DFT results

We ran r2SCAN meta-GGA on wolframite-type GaTaO4 (P2/c) (+1% biaxial strain in the (010) plane) and found that its average electron effective mass is 0.93 mₑ.

Measurements on C14H10N4O4 (P-1) at ambient pressure find a volume of 10.53 Å³/atom (298 K, diffraction). We ran r2SCAN+rVV10 on C14H10N4O4 (P-1) (at 1.5 GPa) and found that its average volume per atom is 9.1 Å³/atom.

Measurements on C20H8N2S4 (P21) find a volume of 12.16 Å³/atom (298 K, diffraction). When monoclinic C20H8N2S4 (P21) is calculated with HSE06+D3(BJ), the average volume per atom is 11.9 Å³/atom.

When rhombohedral LuWN3 (R3c) is calculated with DFT-LDA (remark: doubtful), the harmonic mean of the directional hole effective masses is 0.939 mₑ.

We ran TM on orthorhombic TaAu2 (Immm) (remark: doubtful: it includes the strain energy of another functional's geometry) and found that its E_f is -0.04 eV atom⁻¹.

When orthorhombic Co3GeSi (Cmcm) (ISPIN = 1) is calculated with WC, the electronic DOS in a window of about ±0.4 eV centered on the Fermi energy is 0.902 states/eV per atom.

When hexagonal Nb4TiC3 (P63/mmc) (at 4 gigapascals) is calculated with DFT (PBEsol), the average volume per atom is 12.7 Å³/atom.

When orthorhombic La2MgN3 (Immm) is calculated with r2SCAN meta-GGA, the average volume per atom is 16.1 Å³/atom.

When CrVAl (I4mm) is calculated with r2SCAN meta-GGA, the electronic DOS in a window of about ±0.2 eV centered on the Fermi energy is 0.629 states/eV per atom and the Fermi-surface average of v_F is 2.752 10⁵ m/s.

We ran HSE06 hybrid DFT on tetragonal MoW3Co8 (P-4m2) and found that its magnetic moment per atom is 1.47 μB per atom.

We ran rev-vdW-DF2 on RuCu2Al3 (P-3m1) and found that its calculated bandgap is 0.00 eV.

When monoclinic Cu2WO5 (C2/m) is calculated with r2SCAN meta-GGA, the average volume per atom is 13.6 Å³/atom.

We ran DFT (PBEsol) on monoclinic HfZr2N3 (P21/m) and found that its calculated bandgap is 0.00 eV.

When rhombohedral Nb6Mn7 (R-3m) is calculated with PET-OMat-S (machine-learned potential), the Voigt–Reuss–Hill shear modulus is 54.46 GPa, the Hill-averaged Young's modulus is 148.3 GPa, the second-order elastic constant C11 is 250.6 GPa, the second-order elastic constant C12 is 150.8 GPa, the second-order elastic constant C13 is 138.2 GPa and the second-order elastic constant C33 is 258.3 GPa.

We ran WC on a freestanding sheet of InGaSSe (strained +0.75% along both in-plane axes) and found that its harmonic mean of the directional hole effective masses is 0.614 mₑ.

We ran DFT (PBEsol) on orthorhombic HfTi2C4 (Immm) (remark: without LO-TO splitting) and found that its highest phonon wavenumber at q = 0 (without LO–TO splitting) is 783 cm^-1.

We ran r2SCAN-L on Ti2PdSb3 (P-4m2) and found that its average volume per atom is 20.5 Å³/atom.

When rhombohedral BaLi4As2 (R-3m) is calculated with DFT-LDA, the calculated bandgap is 0.55 eV.

In experiments on BeSiN2 (Pna21), the volume is 8.36 Å³/atom (diffraction). We ran DFT (PBEsol) on BeSiN2 (Pca21) and found that its average volume per atom is 8.5 Å³/atom.

We ran DFT (PBEsol) on monoclinic PbTi4O9 (C2) and found that its average electron effective mass is 3.89 mₑ.

When tetragonal InVO4 (I41/a) is calculated with rMS-RPBEl, the harmonic mean of the directional hole effective masses is 1.856 mₑ.

When orthorhombic Li2HgGeS2Se2 (Fmm2) (ε_biax = -2% in the (001) plane) is calculated with HSE06 hybrid DFT, the a is 7.795 Å, the b lattice parameter is 7.962 Å, the cell length c is 11.63 Å, the ρ is 4.687 g/cm³, the ⟨d_NN⟩ is 2.346 Å and the shortest bond length from S to its first coordination sphere is 2.227 Å.

We ran MACE-MPA-0 (machine-learned potential) on KCaTa2O6 (Fm-3m) and found that its lowest q = 0 optical phonon frequency ν_opt (minus sign if imaginary) is -140.2 cm^-1.

We ran HSE06 hybrid DFT on C4H7I2NS2 (Cc) (+1.6% uniaxial strain along [010]) and found that its calculated minimum direct band gap is 3.250 eV.